| Compound | Symmetry | Case | observed | Method | Remark | Volume per atom [Å³ per atom] |
|---|---|---|---|---|---|---|
| In6PSb5 | C222 | at p = 0.5 GPa | - | r2SCAN meta-GGA | - | 33.1 |
| Sn2V2ZrHf | Cmcm | - | - | HSE03 | - | 19.2 |
| Pb2SSe | C2/m | - | - | r2SCAN meta-GGA | - | 28.0 |
| SrC2-II | C2/c | - | volume = 19.25 Å³/atom (diffraction) | r2SCAN meta-GGA | - | 19.3 |
| ZrHf4S9Te | P3m1 | [11-20] axis strained uniaxially by +3% | - | rVV10 | - | 24.0 |
| SrCaHf2O6 | Pmc21 | - | - | SevenNet-l3i5 (machine-learned potential) | - | 13.4 |
| AlSb | P63/mmc | -1% biaxial strain in the (0001) plane | unstrained AlSb (F-43m): volume = 28.86 Å³/atom (diffraction) | rMS-RPBEl | - | 23.4 |
| GeSi3 | R-3 | -0.5% biaxial strain in the (0001) plane | - | GGA-PBEsol | - | 18.5 |
| GaAu6Hf | P4/mmm | - | - | PET-OMat-S (machine-learned potential) | doubtful: it relaxed to a cell whose proportions differ from the given one's by over 8% | 18.3 |
| Ag4PtCu | C2/m | - | - | HSE06 hybrid DFT | - | 16.3 |
| Hf3Ca2O8 | C2/m | - | - | MACE-MPA-0 (machine-learned potential) | - | 14.4 |
| In2CaSi2 | C2/m | - | - | PET-MAD-S 1.6 (machine-learned potential) | - | 24.6 |
| TaCa2NO3 | Cmcm | - | - | HSE06 hybrid DFT | - | 13.6 |
| AlScN2 | Pmmn | - | - | GGA-PBEsol | - | 9.8 |
| CuNiSr2Sb2 | P-6m2 | +1.2% biaxial strain parallel to (0001) | - | MACE-MPA-0 (machine-learned potential) | - | 26.3 |
| LuMgNO | P4/mmm | - | - | r2SCAN meta-GGA | - | 11.9 |
| RhCa2 | I4/mmm | - | - | DFT-LDA | - | 24.7 |
| C2GeSi7 | R3m | - | - | PET-OMAD-S (machine-learned potential) | - | 15.9 |
| Ge2Si | I41/amd | -1% biaxial strain in the (110) plane | - | PET-MAD-S 1.6 (machine-learned potential) | - | 21.6 |
| Bi2O2Se (bismuth oxyselenide) | I4/mmm | - | volume = 18.49 Å³/atom (diffraction) | DFT-LDA | - | 17.7 |
| InTl3K2Br6 | C2 | +0.5% biaxial strain parallel to (001) | - | r2SCAN meta-GGA | - | 36.9 |
| SnGe | P-6m2 | [0001] axis strained uniaxially by -3% | - | GGA-PBEsol | - | 27.9 |
| Nb2YK2CsO8 | P-3m1 | - | - | r²SCAN+D3(BJ) | - | 18.1 |
| Mg3SSe2 | Immm | at p = 5 GPa | - | GGA-PBEsol | - | 18.1 |